Calculated properties

Ga2AlPAs2 (Cm), Cd substituting for Al, under -1% of biaxial strain in the (001) plane (on the ordered crystal's own axes), 16.7% Cd / PBEsol / lattice parameter a: 12.98 angstrom / unit-cell edge length b: 3.916 angstrom / lattice parameter c: 5.682 angstrom / ⟨dNN⟩ (dopant site, 4-fold coordination): 2.543 angstrom / ΔV/V (per-atom volumes): 0.867 %
MgCd4HgS6 (Cm) / LDA / theoretical E_gap: 0.85 eV
InGaN2 (R-3m), (010) surface, 6.4 Å film / r2SCAN / surface energy σ: 1.51 J/m²
β-cesium chloride, (001) facet, 6.9 Å film / PBE / electron affinity (EA): 1.07 eV
Sc₃Al₂N₅ (R3̄m), neutral V_Sc defect (site 2 of 2), 40-atom cell / PBE (remark: doubtful: the moment doesn't fit the electron count, so bands are partly filled on this k-mesh) / net spin magnetisation per cell: 0.631 μ_B / maximum site-projected spin moment: 0.068 μ_B
FeNiB₂ (Amm2), neutral Fe_Ni defect, 24-atom cell / PBE (remark: doubtful) / density of electronic states g(E) within roughly 0.4 eV on either side of the Fermi level: 0.438 states/eV per atom / spin polarization P close to the Fermi level: -7.65 % / net spin magnetisation per cell: 5.17 μ_B / maximum site-projected spin moment: 1.070 μ_B
TiNbN₂ (I4₁/amd) / PBE / ΔHf: -1.38 eV per atom
TiCoGe₂Si₂ (R3m), neutral V_Si defect (10-fold site), 24-atom cell / RPBE / density of electronic states g(E) within roughly 0.4 eV on either side of the Fermi level: 0.450 states/eV per atom
C, P substituting for C in a sheet, 1 in 32 / WC / electron affinity (EA): 4.28 eV
In3As2Sb (P3m1), (11-20) surface, 8.8 Å film / HSE06 / electron affinity (EA): 3.77 eV
VB, (001) film, about 9 Å thick, with Ta for the outermost V / PBE / density of electronic states g(E) within roughly 0.2 eV on either side of the Fermi level: 0.375 states/eV per atom
zinc blende aluminum antimonide, (110) facet, 13.1 Å film / PBEsol / IP: 4.85 eV [experimental value: ionisation energy = 5.22 eV ((110) face)]